Simulation summary

DFT-r2SCAN gives trigonal Pt2AgGa2 in No. 164 (at the lattice parameters of Pt2ZnGa2) a mean nearest-neighbor separation of 2.488 Å and a mean distance between the silver site and the 6 closest atoms of 2.659 Å.
rVV10 gives tetragonal HfMoNiSi2 in No. 119 a ΔEf of -0.33 eV per atom.
DFT-r2SCAN predicts that hexagonal KSrCO3F in No. 187 has a unit-cell edge length a of 5.252 Å, a lattice constant c of 4.716 Å, a ρ_calc of 3.032 g/cc, a mean nearest-neighbor separation of 1.832 Å, a shortest K–neighbor distance in the first coordination shell of 2.929 Å and a maximum distance from K to its first-shell neighbors of 3.032 Å. In experiments on KSrCO3F (P-6m2), a = 5.26, c = 4.696 Å.
SOGGA gives ScTiFe4 in F-43m (remark: doubtful) a net magnetic moment μ of 0.90 μB per atom.
PET-OMat-S (machine-learned potential) predicts that monoclinic Y6In2GaP3 in No. 12 (remark: without LO-TO splitting) has a highest phonon wavenumber at q = 0 (without LO–TO splitting) of 304 cm-1.
DFT-PBEsol gives rhombohedral AsGa2Al2N5 in No. 160 a lowest zone-center optical phonon frequency (negative if imaginary) of -82.30 cm-1.
MACE-MPA-0 (machine-learned potential) gives rhombohedral Ca2TlIO6 in No. 146 a volume per atom of 16.0 Å³ per atom.
DFT-r2SCAN predicts that cubic MgSc2Cd in No. 225 has a ρ_calc of 4.210 g/cc, a mean nearest-neighbor separation of 3.073 Å, a unit-cell edge length a of 7.097 Å and a mean distance between the cadmium site and the 8 closest atoms of 3.073 Å.